Simulation summary

HSE06 hybrid DFT gives the Al_i⁰ defect in In3Al3PAs5 (R3, no. 146) (24-site supercell) a calculated max. energy gap near E_F of 0.751 eV and a calculated energy gap between occupied and unoccupied states of 0.000 eV.

B1WC predicts that Rh substituting for Zr in cubic BaZrO3 (Pm-3m) (1 in 7) has a calculated max. energy gap near E_F of 2.362 eV, a calculated energy gap between occupied and unoccupied states of 1.378 eV, a net μ_spin per cell of 1 μ_B and a largest local spin magnetic moment μ_spin of 0.678 μ_B. When undoped BaZrO3 (perovskite, Pm-3m) is measured, the band gap is 5.0 eV (powder, optical spectroscopy).

r2SCAN meta-GGA gives the V_Sc⁰ defect (site 4 of 4) in YSc4AlN6 (Cm, no. 8) (24-site supercell) (remark: doubtful: the moment doesn't fit the electron count, so bands are partly filled on this k-mesh) a calculated max. energy gap near E_F of 0.847 eV and a calculated energy gap between occupied and unoccupied states of 0.000 eV.

N12 gives P substituting for Se in CdZnSeTe (R3m) (14.3% P) a calculated max. energy gap near E_F of 0.243 eV and a calculated energy gap between occupied and unoccupied states of 0.000 eV.

DD-r²SCANH predicts that the Ni_Mg⁰ defect (site 1 of 3) in Mg5Ni3O8 (R-3m, no. 166) (32-site supercell) has a calculated max. energy gap near E_F of 5.928 eV, a calculated energy gap between occupied and unoccupied states of 5.928 eV, a net μ_spin per cell of 14 μ_B and a largest local spin magnetic moment μ_spin of 1.729 μ_B.

r2SCAN meta-GGA predicts that the Br_I defect in a sheet of NbO2I (with 25% bromine) has a calculated max. energy gap near E_F of 1.185 eV and a calculated energy gap between occupied and unoccupied states of 1.185 eV.

DFT (PBEsol) predicts that the Cl_Se defect in a sheet of TeSe2 (1 out of 24) has a calculated max. energy gap near E_F of 0.989 eV and a calculated energy gap between occupied and unoccupied states of 0.362 eV.

HISS gives FrScSe2 (P6_3/mmc, no. 194) a calculated max. energy gap near E_F of 2.637 eV and a calculated energy gap between occupied and unoccupied states of 2.637 eV.